| crystal | symmetry | system | method | remark | result | experiment |
|---|---|---|---|---|---|---|
| NiAs-type ScTe | P63/mmc | - | PBE | - | formation energy from the elements -1.18 eV atom⁻¹ | - |
| MgAg₂F₄ | I4/mmm | - | rev-vdW-DF2 | - | net magnetic moment μ 0.00 μB/atom | - |
| ZrP2O7 | Pnnm | - | G0W0@r2SCAN | - | minimum direct G0W0 band gap (r2SCAN starting point) 7.64 eV; lowest direct bandgap relative to the fundamental bandgap (one-shot GW from r2SCAN) 0.00 eV | - |
| Lu₂AsTe | R-3m | - | PBE | - | mass density 9.04 g/cm3; cohesive energy per atom 4.77 eV atom⁻¹; DOS at the Fermi level 0.37 per eV per atom | - |
| CdCs₂Br₆ | P2/m | - | r2SCAN+rVV10 | - | volume per atom 38.3 Å³/atom | - |
| CuScO2, doped with 10^15 cm⁻³ Mg, grown at 1100 °C with anion share 0 and copper share 1 | - | - | VASP (PBEsol with hybrid band edges) | - | acceptor energy level 0.256 eV | - |
| Pt₅NbSi | P4/mmm | - | PBEsol | - | formation energy from the elements -0.69 eV atom⁻¹ | - |
| Rh₄BaGe₃ | P4/mmm | - | r2SCAN | - | mass density 8.42 g/cm3; signed distance to the hull of all other phases (positive above) 21 meV per atom; cohesive energy per atom 5.10 eV atom⁻¹; DOS at the Fermi level 0.37 per eV per atom | - |
| Si grown at 700 °C and doped with B to 10^18.5 cm⁻³ | - | - | VASP (PBEsol with hybrid band edges) | - | base-10 logarithm of the hole concentration per cm³ 18.50; common logarithm of the solubility per cubic centimeter 18.76; dopant supersaturation -0.0954 eV | - |
| NaInSnO4 | Pnma | - | r2SCAN+rVV10 | or more | mh* along the heaviest direction 50 m₀ | - |
| InPS₄ | C2/m | (001) facet | r2SCAN+rVV10 | - | surface energy σ 0.13 J/m2 | - |
| film of TiN 4 nm thick with hafnium and sulfur co-segregated at its Σ5(210) grain boundaries | - | - | PBE | - | solution energy of copper 1.54 eV; activation energy for copper migration 1.53 eV; excess energy per unit grain boundary area 0.177 J/m2 | - |
| NiPrH₃ | Cmcm | (110) facet, ISPIN = 1 | r2SCAN | - | surface energy σ 1.15 J/m2 | - |
| AlSb containing 10^17 Ge atoms/cm³, grown at 800 °C and anion richness 0 (0 = anion-poor, 1 = anion-rich) | - | - | Our DFT code (r2SCAN) | - | base-10 logarithm of the hole concentration per cm³ 16.97; common logarithm of the solubility per cubic centimeter 20.32; dopant supersaturation -1.22 eV | - |
| FeBaO₃ | R3m | - | two-component LDA | - | bulk positron lifetime 143 ps | - |
| TiGeSi₂O₈ | P-4m2 | - | r2SCAN+rVV10 | - | signed distance to the hull of all other phases (positive above) 272 meV per atom | - |
| SnSe containing 10^17.5 Li atoms/cm³, grown at 400 °C and anion richness 0.5 (0 = anion-poor, 1 = anion-rich) | - | - | Our DFT code (r2SCAN) | - | base-10 logarithm of the hole concentration per cm³ 19.25; acceptor energy level 0.000865 eV; log10 of the compensating charge density in e/cm³ 12.77; dopant supersaturation -0.422 eV | - |
| α-MgH₂ | - | - | r2SCAN | - | net magnetic moment μ 0.00 μB/atom | - |
| Cu₃K₃Se₂S | Pmmn | - | r2SCAN+rVV10 | - | net magnetic moment μ 0.00 μB/atom | - |
| Al₃Ag₃P₄O₁₆ | P-1 | - | a learned potential, on a structure that the potential relaxed and DFT didn't | - | equilibrium volume V0 from ML force field relaxation only (no DFT relaxation) 11.13 Å³/atom; E_f (MLIP energy and geometry, not DFT-relaxed) -2.415 eV atom⁻¹; machine-learned force field energy above the hull of competing phases (MLFF-optimised geometry, not optimised by DFT) 67 meV per atom | - |
| ThRb₂B₆O₁₂ | R-3 | (0001) facet | r2SCAN+rVV10 | - | surface energy σ 0.24 J/m2 | - |
| 3C-BN (thickness 10 µm, doping 1e16 cm⁻³) | - | - | Band-to-band tunnelling model with HSE06 gap and PBE momentum matrix elements | an upper limit | common logarithm of the tunnelling current at the onset of breakdown -20 A/cm² | - |
| AgCaSi | Pnma | - | r2SCAN | - | calculated band-gap energy 0.00 eV | - |
| Si: the Si(001) surface with 1 B and 2 Si added, structure ac90ab | - | - | Our DFT code (PBEsol) | - | energy change from the start -0.44 eV | - |
| Rh₂S₃ | Pbcn | (100) facet | r2SCAN | - | ionization potential 5.25 eV | - |
| sulfur-bridged silicon dimer with H₂N– (left) and –OH (right) terminations at a strain of +0.5% | - | - | VASP (PBE, half hole) | - | N 1s core-level shift 0.19 eV | - |
| beta-BiKSe₂ | - | - | r2SCAN+rVV10 | - | volume per atom 30.0 Å³/atom | volume 30.22 Å³/atom (298 K, diffraction) |
| Pd₂KCs₂ | R-3 | - | r2SCAN | - | mass density 4.30 g/cm3; cohesive energy per atom 1.95 eV atom⁻¹ | - |
| Zr₃KSe₄ | P-6m2 | (0001) facet | r2SCAN | - | surface energy σ 0.53 J/m2 | - |
| Bi₂Pd | I4/mmm | compare: structure | PBEsol | - | volume calculated with the PBEsol functional 24.10 Å³/atom; energy of formation ΔEf (GGA-PBEsol) -0.237 eV atom⁻¹ | volume 24.46 Å³/atom (diffraction) |
| IrLaSb | Pnma | - | r2SCAN+rVV10 | - | mass density 10.87 g/cm3; signed distance to the hull of all other phases (positive above) 34 meV per atom; cohesive energy per atom 5.86 eV atom⁻¹; DOS at the Fermi level 0.56 per eV per atom | - |
| TaON | P2₁3 | (201) facet | r2SCAN | - | surface energy σ 0.61 J/m2 | - |